{"compound": "NiAgS2", "space_group": "P63/mmc", "method": "r2SCAN", "cell length a [angstrom]": 3.362, "cell parameter along the c axis [angstrom]": 14.30, "crystal density [g/cm³]": 5.473, "mean nearest-neighbour distance [angstrom]": 2.305, "shortest interatomic distance [angstrom]": 2.280}
{"compound": "Ta5Se2", "system": "neutral Se vacancy in a sheet, 28-atom simulation cell, Se-rich chemical potentials", "method": "AM05", "remark": "doubtful: it includes the strain energy of another functional's geometry", "formation energy E_f [eV]": 2.7}
{"compound": "Al7Ni4Pt3", "space_group": "P4/mmm", "method": "AM05", "ΔH_f [eV per atom]": -0.8}
{"compound": "Ta4Nb2C3", "space_group": "P3m1", "system": "P substituting for C (site 1 of 3), 1 in 12", "method": "optB88-vdW", "density of electronic states g(E) within roughly 0.4 eV on either side of the Fermi level [states/eV per atom]": 0.383}
{"compound": "2H-AlAgO2", "system": "Ag-site Nb, substitution level 1/8", "measured": "undoped AlAgO2 (β, cristobalite type): band gap = 2.95 eV", "method": "HSE06+SOC", "remark": "doubtful: the moment doesn't fit the electron count, so bands are partly filled on this k-mesh", "computed maximum gap around the Fermi energy [eV]": 0.453, "computed electronic gap between occupied and empty levels [eV]": 0.000, "total magnetization of the cell [μB]": 1.001, "max. atomic spin moment m_s [μB]": 0.577, "magnitude of the largest atomic orbital magnetic moment [μB]": 0.483}
{"compound": "hexagonal Ta2N", "space_group": "P-31m", "system": "Ta-site Bi, substitution level 1/18", "method": "TM", "remark": "doubtful: it includes the strain energy of another functional's geometry", "substitution energy [eV]": 4.9}
{"compound": "fluorite-type PtSn2", "space_group": "Fm-3m", "system": "(110) surface, 4.6 Å film", "method": "vdW-DF3-opt1", "remark": "doubtful", "work function φ [eV]": 4.6}
{"compound": "Al5Ni2Zr (100) surface", "space_group": "I4/mmm", "system": "6.0 Å thick layer", "method": "EAM (force field)", "surface energy σ [J m-2]": 1.1}
{"compound": "Ta4FeP", "space_group": "P4/mcc", "system": "Zn substituting for Fe, 1 in 4", "method": "r2SCAN+rVV10", "substitution energy [eV]": 0.1}
{"compound": "beta-CuI", "space_group": "P-3m1", "system": "nanosheet, N = 3 layers", "method": "PET-OMat-S+D3(BJ) (machine-learned potential)", "energy of cleavage [J m-2]": 0.4}
{"compound": "InSbSe3", "system": "In-site Pb in a sheet, with 14.3% lead", "method": "PBEsol", "remark": "doubtful", "conduction band minimum below the vacuum level [eV]": 5.2}
{"compound": "Sb4AsTe7", "space_group": "P-3m1", "method": "sX-LDA", "density of electronic states g(E) within roughly 0.4 eV on either side of the Fermi level [states/eV per atom]": 0.349}
{"compound": "La3Rh2PtSn3", "space_group": "P-62m", "method": "vdW-DF2", "remark": "doubtful: it includes the strain energy of another functional's geometry", "ΔH_f [eV per atom]": -0.8}
{"compound": "CoFe4 (010) surface", "space_group": "Fmmm", "system": "5.9 Å thick layer", "method": "HSE06", "density of electronic states g(E) within roughly 0.2 eV on either side of the Fermi level [states/eV per atom]": 0.415, "spin polarisation near the Fermi level [%]": -56.38, "max. atomic spin moment m_s [μB]": 3.163}
{"compound": "RhLaSiN", "space_group": "P4/nmm", "method": "SevenNet-l3i5 (machine-learned potential)", "remark": "without LO-TO splitting", "ω_max(Γ) [1/cm]": 661}
{"compound": "TaZr2Se5Te", "space_group": "P1", "system": "neutral interstitial Ta, 36-atom supercell, referenced to the pure elements", "method": "MACE-MPA-0 (machine-learned potential)", "remark": "doubtful: it includes the strain energy of another functional's geometry", "formation energy E_f [eV]": 0.2}
{"compound": "Al6CoSi2", "space_group": "P31m", "system": "neutral antisite Al on the Si sublattice, 27-atom supercell, referenced to the pure elements", "method": "PBEsol", "formation energy E_f [eV]": 0.5}
{"compound": "Ag6Sr2Ba", "space_group": "P6/mmm", "system": "neutral antisite Ba on the Sr sublattice, 27-site supercell", "method": "r2SCAN", "density of electronic states g(E) within roughly 0.4 eV on either side of the Fermi level [states/eV per atom]": 0.384}
{"compound": "Y2Pd6B", "space_group": "R-3m", "method": "PET-MAD-S 1.6 (machine-learned potential)", "remark": "doubtful", "minimum optical phonon frequency ω_min at the Γ point (imaginary modes negative) [1/cm]": 59.93}
{"compound": "NiCdCs2F6", "space_group": "Fm-3m", "method": "r2SCAN", "remark": "not the ground state", "Voigt–Reuss–Hill shear modulus [GPa]": 35.61, "Young's modulus E in the Hill approximation [GPa]": 92.08, "c11 [GPa]": 124.2, "c12 [GPa]": 49.10, "c44 [GPa]": 34.36, "max. atomic spin moment m_s [μB]": 1.764}
{"compound": "Al5Co4Ir (100) surface", "space_group": "Cmmm", "system": "8.1 Å thick layer", "method": "r2SCAN", "surface energy σ [J m-2]": 2.3}
{"compound": "In2ZnCu2Se4S", "space_group": "Cm", "method": "SG4", "remark": "doubtful: it includes the strain energy of another functional's geometry", "ΔH_f [eV per atom]": -0.4}
{"compound": "TaVSi", "space_group": "P4/nmm", "method": "MS0", "remark": "doubtful: it includes the strain energy of another functional's geometry", "ΔH_f [eV per atom]": -0.5}
{"compound": "RhTi2", "space_group": "I4/mmm", "system": "Ti-site Lu, substitution level 1/18", "method": "SOGGA", "substitution energy [eV]": 1.1}
{"compound": "Zn2CuAu (100) surface", "space_group": "Pmmn", "system": "4.4 Å thick layer", "method": "r2SCAN", "remark": "doubtful", "density of electronic states g(E) within roughly 0.2 eV on either side of the Fermi level [states/eV per atom]": 0.297}
{"compound": "SnPtS2Se2", "space_group": "Cm", "system": "sheet, 4 layers", "method": "optB86b-vdW", "remark": "doubtful", "work function φ [eV]": 4.7}
{"compound": "YAB (YAl3B4O12)", "space_group": "R32", "measured": "optical gap = 7.5 eV (ultraviolet transmission cutoff)", "method": "HSE06", "computed maximum gap around the Fermi energy [eV]": 7.378, "computed electronic gap between occupied and empty levels [eV]": 7.378}
{"compound": "Mn5Te4", "space_group": "I4/m", "method": "MACE-MPA-0 (machine-learned potential)", "ΔH_f [eV per atom]": -0.1}
{"compound": "Sr3PbO4", "space_group": "Pm-3m", "method": "WC", "average volume per atom [Å3/atom]": 17}
{"compound": "GaPd2Sc2", "space_group": "Immm", "system": "neutral interstitial Ga, 30-site supercell", "method": "r2SCAN", "density of electronic states g(E) within roughly 0.4 eV on either side of the Fermi level [states/eV per atom]": 0.596}
{"compound": "ordered Mg0.2Zn0.8", "space_group": "C2/m", "system": "neutral Mg vacancy, 30-site supercell", "method": "r2SCAN", "density of electronic states g(E) within roughly 0.4 eV on either side of the Fermi level [states/eV per atom]": 0.306}
{"compound": "Pt3Mo8W", "space_group": "P2/m", "method": "optB88-vdW", "density of electronic states g(E) within roughly 0.4 eV on either side of the Fermi level [states/eV per atom]": 0.858}